Calculated properties

CdZn4S2Se3 (Imm2), -3% biaxial strain in the (100) plane, other dimensions held | r²SCAN (remark: doubtful: two programs disagree under PBEsol) | energy relative to the unstrained cell: 21.15 meV/atom
Cd$_{5}$HgS$_{3}$TeSe$_{2}$ (Cm, #8), biaxially strained by -0.8% in the (001) plane | PBEsol | energy relative to the unstrained cell: 0.859 meV/atom | mean in-plane stress, positive in tension: -0.526 GPa
MnFe$_{6}$Co (P4/mmm, #123), -1.5% [001] uniaxial strain | PBEsol | computed band gap: 0.00 eV
ordered Sn$_{2}$PbS$_{1.5}$Te$_{1.5}$ (P2/m, #10) | vdW-DF2 | formation energy: -0.43 eV per atom
MgIn$_{2}$P$_{2}$ (P6$_{3}$/mmc, #194) | r²SCAN | elastic constant C33: 134.3 GPa | elastic constant C44: 26.69 GPa | Poisson's ratio (Hill average): 0.265 | longitudinal speed of sound in a polycrystal: 4.889 km/s | transverse speed of sound in a polycrystal: 2.763 km/s | elastic Debye temperature: 322.8 K
CdNbPt$_{2}$ (P4/mmm, #123) | SCAN+rVV10 | computed band gap: 0.00 eV
sulfur(VI) oxide (SO$_{3}$) (P6$_{3}$22, #182) | WC | computed band gap: 0.00 eV
K2NaLaF6 (I4/m, #87), +0.75% biaxial strain in the (001) plane | PBEsol | electron effective mass: 0.57 electron masses
HfSnSSe$_{3}$, ultrathin sheet | r²SCAN | mean distance to the nearest neighbour: 2.618 Å | height between the outermost atoms: 3.135 Å | lattice constant a: 3.748 Å | lattice constant b: 6.629 Å | mean distance from the Hf site to its 6 nearest neighbours: 2.648 Å
L10 TiRh, -3% [001] uniaxial strain | TM | volume: 14.6 Å³ per atom; vs measured: unstrained TiRh (P4/mmm): volume = 14.60 Å³/atom (diffraction)
K2TlPO4 (Imm2), +1.5% biaxial strain in the (001) plane, other dimensions held | HSE06+BSE | binding energy of the lowest direct exciton: 1.019 eV | energy of the lowest bright exciton: 4.019 eV | refractive index at 589 nm with excitons: 1.924
Al$_{4}$GeO$_{4}$ (Cmc2$_{1}$, #36) | PBEsol | median energy of the optical transitions: 5.693 eV
Mo6RhPd (Pm-3) | MACE-MPA-0 (machine-learned potential) | formation energy: 0.00 eV per atom
AuCrTe$_{2}$ (Cm, #8), in the AgCrTe$_{2}$ lattice | N12 | magnetic moment: 0.00 μB per atom
UAsSe (P4/nmm, #129) | PBEsol | elastic constant C13: 51.62 GPa | elastic constant C33: 148.3 GPa | elastic constant C44: 56.27 GPa | largest spin moment on one atom: 1.977 μB | Poisson's ratio (Hill average): 0.270 | longitudinal speed of sound in a polycrystal: 4.034 km/s; vs measured: ordered moment = 1.36 μB (for U, neutron diffraction)
Cs$_{3}$TlF$_{4}$ (R3m, #160) | SevenNet-l3i5 (machine-learned potential) | elastic constant C44: 7.51 GPa | Poisson's ratio (Hill average): 0.276 | longitudinal speed of sound in a polycrystal: 2.210 km/s | transverse speed of sound in a polycrystal: 1.230 km/s | elastic Debye temperature: 133.6 K